Calculated properties

SevenNet-0 (machine-learned potential) gives Te [#12] (remark: doubtful: it relaxed to a cell whose proportions differ from the given one's by over 8%) an average volume per atom of 33 Å³ per atom. Measurements on Te (P3221) find a volume of 33.77 Å³/atom (diffraction).
PBEsol predicts that cubic perovskite SnSrO3 has a mass per unit volume of 6.333 g/cm^3, an average nearest-neighbor distance ⟨d_NN⟩ of 2.196 Å, a lattice parameter a of 4.055 Å and an avg. NN distance at the Sr site (5 neighbors) of 2.867 Å. In experiments on SnSrO3 (perovskite, Pnma), the density is 6.434 g/cm³ (from unit-cell volume).
r²SCAN gives TiLaO3 [#164] a largest single-site spin moment (m_max) of 0.000 Bohr magnetons. Experiment gives TiLaO3 (Pnma) an ordered moment of 0.45 μB (for Ti, 10 K, G-type antiferromagnet, powder neutron diffraction).
r²SCAN predicts that Ti3ZrO8 [#71] (biaxially strained by +2% in the (001) plane, cell otherwise fixed) has a reciprocal of the direction-averaged inverse hole effective mass of 2.180 m₀, an energy difference ΔE with respect to the unstrained lattice of 16.44 meV atom⁻¹ and a mean in-plane stress σ_∥ (positive = tensile) of 11.83 GPa.
PBEsol predicts that Sn2GaHgO6 [#146] (biaxially strained by +3% in the (0001) plane, cell otherwise fixed) has a DOS near E_F (about ±0.2 eV) of 0.108 states/eV per atom, an energy difference ΔE with respect to the unstrained lattice of 24.67 meV atom⁻¹ and a mean in-plane stress σ_∥ (positive = tensile) of 10.32 GPa.
r2SCAN+rVV10 predicts that TiZrHfN3 [#156] has a DOS near E_F (about ±0.2 eV) of 0.333 states/eV per atom.
PBE predicts that ScY [#187] (uniaxial strain ε = +1.5% along [0001]) has a DOS near E_F (about ±0.2 eV) of 1.974 states/eV per atom and a mean Fermi speed of 2.480 10⁵ m/s.
HSE06@PBE gives LaNaCs2Cl6 [#123] (2 GPa) a calculated direct band gap of 5.335 eV.
PET-OMat-S (machine-learned potential) gives In5P3As2 [#160] ((0001)-plane biaxial strain: +1.2%) an average volume per atom of 28 Å³ per atom.
r2SCAN+D3(BJ)-ATM gives beta-Nb2N ((0001)-plane biaxial strain: +2.4%) a calculated VBM–CBM gap of 0.0 eV. Measurements on unstrained Nb2N (phase not stated) find a band gap of 0 eV (a metal, no gap).
PBE+D3(BJ) predicts that tetragonal SnO ((001)-plane biaxial strain: +1.2%) has an energy difference ΔE with respect to the unstrained lattice of 2.169 meV atom⁻¹ and a mean in-plane stress σ_∥ (positive = tensile) of 1.883 GPa.
LAK predicts that TiHfN [#65] ((001)-plane biaxial strain: +3%) has a DOS near E_F (about ±0.2 eV) of 0.425 states/eV per atom.
PET-MAD-S 1.6 (machine-learned potential) predicts that Ga2NP [#115] has an average volume per atom of 15 Å³ per atom.
PBEsol predicts that AlLiAs2O7 [#5] has a calculated direct band gap of 3.262 eV.
PBEsol predicts that Al2O3 [#160] (uniaxial strain ε = -2.4% along [0001]) has a lowest zone-centre optic mode frequency (negative when imaginary) of 234.9 1/cm.
PBE+D3(BJ) gives CaF2 [#123] an average volume per atom of 14 Å³ per atom. In the lab, CaF2 (Fm-3m) shows a volume of 13.59 Å³/atom (diffraction).